{"compound": "Pt2NiCuAl2", "space_group": "R3m", "method": "LDA", "remark": "doubtful: it includes the strain energy of another functional's geometry", "heat of formation [eV/atom]": -0.37}
{"compound": "Sn2AuInNi2", "space_group": "P-4m2", "method": "PBEsol", "mean atomic volume [Å3/atom]": 18.5}
{"compound": "CuHf2H2", "space_group": "I4/mmm", "method": "SevenNet-0 (machine-learned potential)", "remark": "doubtful: it relaxed to a cell whose proportions differ from the given one's by over 8%", "heat of formation [eV/atom]": -0.35}
{"compound": "Cu4Ca2Se3S", "space_group": "Cm", "method": "PET-MAD-S 1.6 (machine-learned potential)", "Voigt–Reuss–Hill shear modulus [GPa]": 28.79, "Hill-averaged Young's modulus [GPa]": 75.78, "frequency of the highest optical mode at Γ in the computed cell [cm⁻¹]": 270.1, "excess enthalpy over a mechanical mixture of P-3m1 CaCu2S2 and P-3m1 CaCu2Se2 [meV/atom]": 5.222, "Hill-averaged Poisson ratio": 0.316, "isotropic aggregate VP [km/s]": 4.500}
{"compound": "V4C3", "space_group": "C2/m", "method": "HSE06", "remark": "doubtful: it includes the strain energy of another functional's geometry", "relative energy vs. the Cmmm polymorph [meV/atom]": 35.39}
{"compound": "SnAu", "space_group": "P2/m", "method": "PET-MAD-S 1.6 (machine-learned potential)", "heat of formation [eV/atom]": 0.06, "experiment": "SnAu (Δ, P63/mmc): formation enthalpy = -30.45 kJ/mol (273 K)"}
{"compound": "Zr2N", "space_group": "P-3m1", "method": "PET-OMat-S (machine-learned potential)", "mean atomic volume [Å3/atom]": 16.4}
{"compound": "ZrSSe", "space_group": "P21/m", "method": "HSE06+D3", "calculated E_gap [eV]": 1.32, "experiment": "ZrSSe (alloy, P-3m1): band gap = 1.32 eV (optical absorption)"}
{"compound": "Mg6Se5O", "space_group": "P31m", "method": "PBEsol", "heat of formation [eV/atom]": -1.42}
{"compound": "Mo2TiHf", "space_group": "Fm-3m", "method": "SCAN", "density of electronic states g(E) within roughly 0.2 eV on either side of the Fermi level [states/eV per atom]": 1.474, "Fermi-surface average of vF [10⁵ m/s]": 4.541}
{"compound": "SnSi5", "space_group": "P3m1", "system": "+1.5% biaxial strain in the (0001) plane", "method": "PBEsol", "remark": "doubtful: the gap is so narrow that the bands may be crossed or inverted", "calculated minimum direct band gap [eV]": 0.252}
{"compound": "L12 Pd3Pt", "space_group": "Pm-3m", "method": "PET-OMat-S (machine-learned potential)", "remark": "without LO-TO splitting", "highest-frequency Γ mode without LO–TO splitting [cm⁻¹]": 208}
{"compound": "PtSnHfSe6", "space_group": "R3", "system": "(0001) in-plane biaxial strain of +2.4%", "method": "rVV10", "strain energy [meV/atom]": 8.279, "avg. in-plane stress (+ = tension) [GPa]": 2.042}
{"compound": "YLiSe2", "space_group": "I41/amd", "method": "MACE-MPA-0+D3(BJ) (machine-learned potential)", "softest optical mode frequency at q = 0 (negative if unstable) [cm⁻¹]": 69.38}
{"compound": "Al3In2As3P2", "space_group": "R3m", "system": "(0001) in-plane biaxial strain of +1%", "method": "GFN1-xTB (tight binding)", "strain energy [meV/atom]": 1.684, "avg. in-plane stress (+ = tension) [GPa]": 1.172}
{"compound": "CaO", "system": "(110) in-plane biaxial strain of +2%", "method": "LDA", "strain energy [meV/atom]": 8.560, "avg. in-plane stress (+ = tension) [GPa]": 5.075}
{"compound": "Sn3InLu2O6", "space_group": "C2/m", "system": "(010) in-plane biaxial strain of -2%", "method": "SevenNet-l3i5 (machine-learned potential)", "strain energy [meV/atom]": 9.555, "avg. in-plane stress (+ = tension) [GPa]": -4.889}
{"compound": "Al4GaAs3Sb2", "space_group": "R3m", "method": "r2SCAN", "softest optical mode frequency at q = 0 (negative if unstable) [cm⁻¹]": 40.96}
{"compound": "Pb2Fe2OS2F2", "space_group": "I4/mmm", "method": "PBEsol", "density of electronic states g(E) within roughly 0.2 eV on either side of the Fermi level [states/eV per atom]": 0.477, "degree of spin polarisation around EF [%]": -34.72, "highest spin moment of any atom [Bohr magnetons]": 2.957}
{"compound": "Al5Rh4Ir", "space_group": "P4/m", "method": "r2SCAN", "ρph(300 K) in the ab plane [uOhm cm]": 5.312, "phonon-limited electrical resistivity ρc at room temperature [uOhm cm]": 5.437, "e-ph coupling constant": 0.118, "electron mean free path (EMFP) at room temperature [nm]": 55.53}
{"compound": "Pb2Bi2STe4", "space_group": "R3m", "method": "LDA", "heat of formation [eV/atom]": -0.26}
{"compound": "Al2Ir2LaB", "space_group": "P4/mmm", "method": "MACE-MPA-0 (machine-learned potential)", "B0 [GPa]": 132}
{"compound": "La6IrO12", "space_group": "R-3", "method": "PBEsol", "heat of formation [eV/atom]": -2.94}
{"compound": "MgZn6In", "space_group": "P-6m2", "method": "PET-OMAD-S (machine-learned potential)", "remark": "doubtful: the cell is unstable against strain in DFT", "single-crystal elastic constant C11 [GPa]": 11.92, "single-crystal elastic constant C12 [GPa]": 107.6, "single-crystal elastic constant C13 [GPa]": 61.11, "single-crystal elastic constant C33 [GPa]": 106.5, "single-crystal elastic constant C44 [GPa]": 1.81}